| compound | space group | case | method | remark | result | experiment |
|---|---|---|---|---|---|---|
| AlGaSb2 | R3m, rhombohedral | - | DFT (LDA) | doubtful: it includes the strain energy of another functional's geometry | formation energy -0.1 eV per atom | - |
| SnSiO4 | C2 | - | DFT-PBE | - | lattice constant a 9.143 Å; lattice constant b 5.272 Å; lattice constant c 9.175 Å; density 3.167 g/cm³; mean distance to the nearest neighbour 1.768 Å; β of the conventional cell 91.70 ° | - |
| LiNa2KO2 | I4mm, tetragonal | - | MACE-MPA-0 (machine-learned potential) | - | formation energy -1.3 eV per atom | - |
| CdNi2Zn7O10 | P3m1 | - | DFT-r2SCAN | - | largest spin moment on one atom 1.640 μB | - |
| LaTaO4 | P2/c | +1% uniaxial strain along [001] | PET-OMat-S (machine-learned potential) | - | energy relative to the unstrained cell 0.728 meV/atom; uniaxial stress, positive in tension 1.699 GPa | - |
| AgCo | Cmmm, orthorhombic | - | DFT-PBE | - | density of states within about 0.2 eV of the Fermi level 1.059 states/eV per atom; mean Fermi velocity 3.304 10⁵ m/s; spin polarisation near the Fermi level -73.34 %; largest spin moment on one atom 1.795 μB | - |
| AuZn2Ga2 | Ccc2 | - | PBEsol+D3(BJ) | - | density of states within about 0.2 eV of the Fermi level 0.310 states/eV per atom | - |
| HgNa4Sb2 | R-3m, rhombohedral | - | WC | - | formation energy -0.4 eV per atom | - |
| Th3B2C3 | P2/m, monoclinic | uniaxial strain ε = -1% along [001] | DFT-r2SCAN | - | density of states within about 0.2 eV of the Fermi level 0.315 states/eV per atom; energy relative to the unstrained cell 1.723 meV/atom; uniaxial stress, positive in tension -3.461 GPa | - |
| AlB2-type ScB2 | - | -1.5% uniaxial deformation along [1-100], cell otherwise fixed | MACE-MPA-0 (machine-learned potential) | without LO-TO splitting | highest zone-center phonon 770 cm⁻¹ | - |
| NiMo | P4/mmm, tetragonal | (001) plane strained biaxially by +1.6%, remaining dimensions unchanged | DFT-PBEsol | - | density of states within about 0.2 eV of the Fermi level 1.075 states/eV per atom; mean Fermi velocity 3.857 10⁵ m/s; energy relative to the unstrained cell 10.61 meV/atom; mean in-plane stress, positive in tension 8.562 GPa | - |
| VCdBaO4 | I4mm, tetragonal | - | CHGNet 0.3.0 (machine-learned potential) | without LO-TO splitting | highest zone-center phonon 679 cm⁻¹ | - |
| GeSi2 | I-4m2, tetragonal | uniaxial strain ε = +1% along [001] | DFT-PBEsol | - | calculated band gap 0.4 eV | - |
| MgTiB4 | Pmmm | - | DFT-PBEsol | - | volume 9 Å³ per atom | - |
| orthorhombic HfSrO3 | Pnma, orthorhombic | - | PBE0@PBE | - | calculated band gap 6.8 eV | HfSrO3 (Pnma): band gap 6.1 eV (film, spectroscopic ellipsometry) |
| rutile-type MgF2 | - | +1.6% uniaxial deformation along [110], cell otherwise fixed | PBEsol+D3 | - | calculated smallest direct gap 6.865 eV | unstrained MgF2 (P42/mnm): band gap 12.4 eV (reflectance) |
| B5N2P3 | Imm2, orthorhombic | +3% biaxial strain parallel to (010) | DFT-PBEsol | - | volume 10 Å³ per atom | - |
| TiZr3O8 | Pmm2 | - | DFT-PBE | - | calculated smallest direct gap 2.785 eV | - |
| SrCu2Sb2 | P-3m1 | - | DFT-PBEsol | - | volume 24 Å³ per atom | - |
| Sn4Ir3Fe | R3, rhombohedral | +1.6% biaxial strain parallel to (0001) | RPBE | not the ground state | magnetic moment 0.2 μB per atom | - |
| NiCu3 | Pm-3m, cubic | - | DFT-PBEsol | - | Poisson's ratio (Hill average) 0.351; longitudinal speed of sound in a polycrystal 5.282 km/s; transverse speed of sound in a polycrystal 2.529 km/s; elastic Debye temperature 380.1 K | - |
| monoclinic InGaO3 | C2/m | - | DFT-PBE | - | electron effective mass 0.20 electron masses | - |
| W2ReO9 | P-3m1, trigonal | - | SCAN | - | density of states within about 0.4 eV of the Fermi level 0.141 states/eV per atom | - |
| AlPS4 | P-42c, tetragonal | +0.8% biaxial strain parallel to (001) | PBE+D3(BJ) | - | volume 23 Å³ per atom | unstrained AlPS4 (P222): volume 23.99 Å³/atom (diffraction) |
| Ga2ZnGeO6 | P-6m2, hexagonal | constrained to the ZnIn2GeO6 lattice | DFT-r2SCAN | - | calculated band gap 0.0 eV | - |
| TaOTe | Pmn2_1, orthorhombic | - | DFT-PBE | - | volume 18 Å³ per atom | - |
| MnCsCl3 | R-3m, rhombohedral | uniaxial strain ε = -3% along [1-100] | DFT-PBEsol | not the ground state; doubtful | hole mass (harmonic mean over directions) 1.306 m_e | - |
| Ba2ZnSeO6 | Fm-3m | - | DFT-PBE | doubtful | shear modulus (Hill average) 37.39 GPa; Young's modulus (Hill average) 101.2 GPa; elastic constant C11 126.8 GPa; elastic constant C12 109.4 GPa; elastic constant C44 87.15 GPa; Poisson's ratio (Hill average) 0.353 | - |
| Mo2WTaSi8 | I-4m2, tetragonal | - | PET-OMAD-S (machine-learned potential) | - | elastic constant C44 158.7 GPa | - |
| RbPbI2Br | Pmmm | at 4 GPa | DFT-PBEsol | - | volume 36 Å³ per atom | - |
| C15 ZrV2 | Fd-3m | -3.6% biaxial strain in the (001) plane | DFT-r2SCAN | - | density 6.570 g/cm³; mean distance to the nearest neighbour 2.654 Å; shortest distance from Zr to its first shell of neighbours 2.961 Å; longest distance from Zr to its first shell of neighbours 3.183 Å; strain normal to the (001) plane 6.398 % | unstrained ZrV2 (Fd-3m): density 6.4 g/cm³ |
| Al3In2BN6 | P3m1, trigonal | constrained to the Ga2Al3BN6 lattice | DFT-HSE06 | - | calculated smallest direct gap 1.263 eV | - |